First-principles data

compound	symmetry	functional	result	observed
LuIn$_3$	Pm$\bar{3}$m	DFT (PBEsol)	atomic volume 23.1 A^3/atom	volume 23.59 Å³/atom (diffraction)
HfZrN$_2$	P$\bar{6}$m2	DFT (r2SCAN)	lattice parameter a 3.164 Å; cell length c 5.459 Å; theoretical density 10.44 g/cm³; average nearest-neighbor distance 2.274 Å	-